Simulation summary

rock salt MgO
functional: HSE06+D3
cell volume per atom: 9 Å3/atom
experimental value: volume 9.35 Å³/atom (300 K, diffraction)

Hg5TeSe4 (I-4m2, No. 119)
functional: DFT-r2SCAN
net magnetization: 0.0 Bohr magnetons per atom

BaSn3O4 (P-62c)
functional: G₀W₀@r²SCAN
calculated Eg (G0W0): 3.05 eV

Y2Bi (I4/mmm)
functional: DFT-r2SCAN
net magnetization: 0.4 Bohr magnetons per atom

ZrTiAg (I4mm)
functional: DFT-r2SCAN
bulk elastic modulus: 113 GPa

NiPd7 (Fm-3m), (111) surface
functional: DFT-r2SCAN
ΔE_H* (r2SCAN): -0.64 eV
ΔE_S* (r2SCAN): -1.83 eV
r2SCAN-calculated ΔΔE_ads(H − S): 1.18 eV

MnSc2Se4 (Fd-3m), (310) surface
functional: DFT-r2SCAN
surface energy: 0.6 J m⁻²

orthorhombic perovskite MgTiO3 (Pnma)
functional: TASK
TASK-calculated energy separation between the lowest direct gap and the fundamental gap: 0.00 eV

Ti3GaC (Cmcm)
functional: DFT-r2SCAN
modulus of rigidity: 115 GPa
elastic modulus (E): 277 GPa

Li2IrIn intermetallic (F-43m, No. 216)
functional: DFT-r2SCAN
formation enthalpy: -0.3 eV per atom

Mg8HgCd23Se32 (P-42m)
functional: HSEsol
calculated band gap: 1.9 eV

LiMg6ScO8 (P4/mmm)
functional: DFT-HSE06
calculated band gap: 6.0 eV

K3Ni2O4 (Cmcm)
functional: r²SCAN+U+rVV10
calculated minimum direct band gap: 1.00 eV

LiPr2(CN2)2F3 (C2/c, No. 15)
functional: r²SCAN+rVV10
cell volume per atom: 12 Å3/atom

GeF2 (P2_12_12_1, No. 19)
functional: DFT-r2SCAN
formation enthalpy: -2.2 eV per atom
experimental value: formation enthalpy -157.3 kcal/mol (single crystal, 298 K, fluorine bomb calorimetry)

ZnBe2Te3 (zinc beryllium telluride) (Cc, No. 9)
functional: r²SCAN+rVV10
cell volume per atom: 24 Å3/atom

Sr8Ca15MnSb16 (Cm)
functional: HSEsol
cell volume per atom: 35 Å3/atom

SrMg4Pd2 intermetallic (P4_2/mnm, No. 136), (100) face
functional: RPBE
E_ads(H) from RPBE: -0.35 eV
RPBE-calculated adsorption energy E_ads for CO: -0.658 eV
RPBE adsorption energy of H relative to that of CO: 0.31 eV

MgCd3S4 (magnesium cadmium sulfide) (P-43m, No. 215)
functional: DFT-r2SCAN
density: 4.11 g/cm3
decomposition energy ΔEd (compound minus competing phases): 11 meV per atom

Fe8Co (I4/mmm), (211) surface
functional: DFT-r2SCAN
surface energy: 2.7 J m⁻²

Co2VSe3 (cobalt vanadium selenide) (P2_1/m, No. 11)
functional: r²SCAN+rVV10
maximum local magnetic moment: 2.09 μB
μ0M: 0.00 T
abs(P(EF)): 0.00 %

GdMn3V4O12 (gadolinium manganese vanadium oxide) (Im-3, No. 204)
functional: DFT-HSE06
calculated minimum direct band gap: 1.85 eV
density: 5.83 g/cm3
decomposition energy ΔEd (compound minus competing phases): 69 meV per atom

Cu2GaAlSe2S2 (C2, No. 5)
functional: r²SCAN+rVV10
net magnetization: 0.0 Bohr magnetons per atom

Sc3InS6 (C2/c)
functional: DFT-r2SCAN
modulus of rigidity: 37 GPa
elastic modulus (E): 92 GPa